With optB88-vdW, we obtain for BrCu2P in P-6m2 (at a pressure of 4 GPa) a density of states within about 0.4 eV of the Fermi level of 0.345 states/eV per atom.
Calculations on S5SeZn6 in P3m1 (under biaxial strain of -2% in the (0001) plane) with DFT-PBEsol yield an electron effective mass of 0.16 electron masses.
With DFT-r2SCAN, we obtain for MnCo3O6 (manganese cobalt oxide) in Cmmm a largest spin moment on one atom of 3.820 μB.
Calculations on monoclinic gallium sesquisulfide in Cc with DFT-PBE yield a hole mass (harmonic mean over directions) of 0.627 m_e.
Calculations on AlGeNbO8Si in I-4m2 with DFT-PBEsol yield an electron effective mass of 1.59 electron masses.
Calculations on TaNbO5 (tantalum niobium oxide) in I4mm (at a pressure of 2 GPa) with DFT-PBE yield an electron effective mass of 0.40 electron masses.
Calculations on 4H-silicon carbide (under biaxial strain of +0.75% in the (0001) plane) with MEAM (force field) yield a volume of 10.5 Å³ per atom. In experiments on unstrained SiC (R3m), the volume is 10.36 Å³/atom (diffraction).
Calculations on Al2Ga2GeO8 in C2/m (uniaxial strain ε = +2.4% along [001]) with DFT-PBE yield a lattice constant a of 12.31 Å, a lattice constant b of 2.992 Å, a lattice constant c of 9.606 Å, a density of 4.567 g/cm³, a mean distance to the nearest neighbour of 1.829 Å and a shortest distance from O to its first shell of neighbours of 1.769 Å.
With HSEsol, we obtain for SSe2TeW2 in P3m1 (P3m1 chemical order, 22% hetero-pairs) (remark: doubtful: a label or description may not fit the structure that was computed) a calculated band gap of 0.94 eV.
With DFT (LDA), we obtain for Ba2SrWO6 (barium strontium tungsten oxide) in R-3 (uniaxial strain ε = +1% along [0001]) a calculated band gap of 2.93 eV.
With DFT-r2SCAN, we obtain for MgTe in Fm-3m an energy relative to the zinc blende structure of 71.86 meV/atom.
With DFT-PBE, we obtain for BaAs2 (barium arsenide) in P6/mmm a density of states within about 0.2 eV of the Fermi level of 0.487 states/eV per atom.